At the hybrid DFT (HSE06) level, BiAlO3 (space group R3c) (on the lattice of BiRuO3) shows a calculated energy gap of 3.70 eV. At the DFT (PBEsol) level, ZnO (at 2 GPa) shows a calculated energy gap of 0.70 eV. Experiment gives ZnO (P63mc) at ambient pressure a band gap of 3.37 eV (powder, 10 K, photoluminescence). At the PW91 level, O3-NaTiS₂ shows a calculated energy gap of 0.00 eV. At the DFT (LDA) level, hexagonal TiMoSe₂S₂ (space group #187) (-3% biaxial strain in the (0001) plane, other dimensions held) shows a calculated energy gap of 0.00 eV. At the revPBE level, a 2D sheet of VTe₂ (remark: doubtful: the gap is so narrow that the bands may be crossed or inverted) shows a calculated energy gap of 0.10 eV. At the hybrid DFT (HSE06) level, trigonal Ti₂Pt₂SSe₇ (space group #156) shows a calculated energy gap of 0.00 eV. According to PW91, hexagonal SrCuP (space group #194) has a calculated energy gap of 0.00 eV. At the PBE+D3(BJ) level, rhombohedral ordered AlAs₀.₅P₀.₅ (space group #160) shows a calculated energy gap of 1.41 eV. At the DFT (PBE) level, LaYAl2O6 (space group R32) (+0.75% biaxial strain in the (10-10) plane) (remark: doubtful: the cells may differ in a second way, such as a distortion that only some of them made, so their differences needn't come from the stated change) shows a calculated energy gap of 4.28 eV. According to DFT (PBEsol), rhombohedral Ti₂VTa₂C₅ (space group #166) has a calculated energy gap of 0.00 eV. According to DFT (r2SCAN), cubic fluorite SnO₂ has a calculated energy gap of 0.79 eV. Experimentally, SnO2 (phase not stated) has a band gap of 3.6 eV (macroscopic bulk). At the HSE06@PBE level, Al4AsP3 (space group P-43m) shows a calculated energy gap of 2.00 eV.